Simulation summary

* Mg2CdHg2S2Te3 (Cm): PET-OMat-S (machine-learned potential) volume 31.1 Å³ per atom
* NbSiAs (P4/nmm): r2SCAN+D3(BJ)-ATM volume 16.0 Å³ per atom [experiment: volume = 16.04 Å³/atom (diffraction)]
* Al3InAs4 (P-43m): DFT-LDA volume 23.4 Å³ per atom
* Hg₄STe₃ (Fmm2): DFT (PBEsol) volume 32.1 Å³ per atom